Computed values

| formula | symmetry | case | method | remark | result | measured |
|---|---|---|---|---|---|---|
| (0 1 0) K₂AgAuS₂ surface | C2/m | thickness t = 12.6 Å | HISS | - | theoretical band gap Eg 3.4 eV | - |
| Sr2Zn3InAl4 | P-4m2 | neutral Al vacancy (site 2 of 3), 30-atom cell | HSE06 | - | mean density of states in a window of roughly ±0.4 eV centred on EF 0.316 states/eV per atom | - |
| AgCu5 | P4/mmm | (110) surface, 5.6 Å film | r2SCAN | - | theoretical band gap Eg 0.0 eV | - |
| CaIrAl₄Si₂ | P4/mmm | - | optB88-vdW | - | mean density of states in a window of roughly ±0.4 eV centred on EF 0.218 states/eV per atom | - |
| Sc₃CoIn₂ | P4/mmm | - | WC | doubtful: a missing or small moment may come from starting with too little spin, or none | near-EF spin polarization -0.87 % | - |
| Mn₄PdNi₅ | Pmmm | - | WC | - | mean density of states in a window of roughly ±0.4 eV centred on EF 0.965 states/eV per atom; near-EF spin polarization 3.55 %; largest atomic spin magnetic moment 3.360 μB | - |
| beta-MoSi₂ | P6₂22 | beryllium-for-silicon substitution, 1 of 18 replaced | rVV10 | - | theoretical HOMO-LUMO energy gap ΔEHL 0.000 eV | - |
| orthorhombic SiP₂ | Pnma | ultrathin sheet, 2-layer | r²SCAN+D3(BJ) | - | theoretical minimum vertical band gap 1.576 eV | bulk SiP2 (orthorhombic layered, Pnma): smallest direct gap = 2.26 eV (polarisation-resolved reflectance contrast) |